DFT results

Co-Ni-Ag compound CoNi₃Ag₂ in P3m1, no. 156 by MACE-MPA-0 (machine-learned potential) => formation enthalpy 0.19 eV atom⁻¹
carbon dioxide (CO₂) in P4₂/mnm, no. 136 by r2SCAN+D3(BJ) => formation enthalpy -1.40 eV atom⁻¹
ordered Hf₀.₅Ti₀.₅SSe in P3̄m1, no. 164, +1% equibiaxial strain in (0001), other strain components zero by r2SCAN+D3(BJ) => average nearest-neighbour interatomic distance 2.554 Å, shortest center-to-vertex distance in the Hf coordination polyhedron 2.637 Å, distance from Hf to its farthest first-shell neighbor 2.637 Å
In-Ni compound InNi₄ in Immm, no. 71, magnetic moments reversed on every other (110) plane by DFT (r2SCAN) => crystal density 9.402 g/cm3, average nearest-neighbour interatomic distance 2.444 Å
strontium niobium fluoride SrNbF₆ in Fm3̄m, no. 225, -2.4% strain applied along the [110] axis by DFT (r2SCAN) => crystal density 2.893 g/cm3, average nearest-neighbour interatomic distance 2.034 Å, shortest center-to-vertex distance in the F coordination polyhedron 1.980 Å, distance from F to its farthest first-shell neighbor 1.981 Å, mean lateral strain ε_lat 1.056 %
Ti₆GeSb in Pm3̄, no. 200 by DFT (LDA) => V/N 15.8 Å^3/atom
ordered In₀.₅Ga₀.₅S₀.₅Se₀.₅ in Pmn2₁, no. 31, ε_biax = +2% in the (001) plane by DFT-PBEsol (remark: doubtful: it relaxed to a cell whose proportions differ from the given one's by over 8%) => V/N 23.3 Å^3/atom
hafnium rhodium copper silicide HfRh₄Cu₂Si in P4/mmm, no. 123 by HSEsol+SOC => V/N 13.2 Å^3/atom
BaCdPCl in R3m, no. 160 by DFT (r2SCAN) => compression modulus 22 GPa
lead tin telluride PbSnTe₂ in Pmmm, no. 47 by DFT (r2SCAN) => V/N 33.7 Å^3/atom
Al-Mn-Pd compound AlMnPd₆ in P4/mmm, no. 123 by DFT (r2SCAN) => elastic stiffness c13 155.7 GPa, elastic stiffness c33 203.1 GPa, elastic stiffness c44 83.08 GPa, largest atomic spin magnetic moment 4.237 μB, Poisson's ratio (Hill) 0.388, longitudinal sound speed in the polycrystalline material 4.702 km s⁻¹
Hf₂Sn₃S₄Se₆ in P3m1, no. 156 by r2SCAN+D3(BJ) => unit-cell parameter a 3.734 Å, c-axis length 30.51 Å, crystal density 5.926 g/cm3, average nearest-neighbour interatomic distance 2.631 Å, shortest center-to-vertex distance in the Hf coordination polyhedron 2.560 Å, distance from Hf to its farthest first-shell neighbor 2.661 Å
calcium silver sulfide CaAg₂S₂ in P3̄m1, no. 164, pressurized to 20 GPa by hybrid DFT (HSE06) => theoretical bandgap 2.22 eV
Y-Pd-Al compound YPdAl₅ in P4/mmm, no. 123, +1% strain applied along the [100] axis by DFT (r2SCAN) => c-axis length 6.859 Å, crystal density 4.273 g/cm3, average nearest-neighbour interatomic distance 2.680 Å, shortest center-to-vertex distance in the Y coordination polyhedron 2.974 Å, distance from Y to its farthest first-shell neighbor 3.059 Å, mean lateral strain ε_lat -0.150 %
palmierite-type barium orthovanadate, ε_biax = +1% in the (0001) plane by PET-OMat-S (machine-learned potential) => V/N 16.9 Å^3/atom; vs measured: unstrained Ba3V2O8 (R-3m): volume = 15.79 Å³/atom (diffraction)
Ti5Ru3 in P4/mmm, +1.6% biaxial strain in the (100) plane by hybrid DFT (HSE06) => D(E) averaged from about 0.2 eV below to about 0.2 eV above E_F 0.525 states/eV per atom